According to DFT-r2SCAN, LiCuAg3Zn4 (space group Imm2, orthorhombic) ((010) in-plane biaxial strain of +1%) has a calculated band gap of 0.00 eV. According to DFT-PBEsol, Li3MoO3H3 (space group R3, rhombohedral) has a calculated band gap of 2.82 eV. At the DFT-HSE06 level, BaPtSi3 (space group I4mm) (-4.5% biaxial strain in the (001) plane) shows a calculated band gap of 0.00 eV. As measured, unstrained BaPtSi3 (I4mm) has a band gap of 0 eV (a metal, no gap). According to DFT-r2SCAN, Sr2PtCoSi2 (space group P-4m2, tetragonal) ((001) in-plane biaxial strain of -0.8%) has a calculated band gap of 0.00 eV.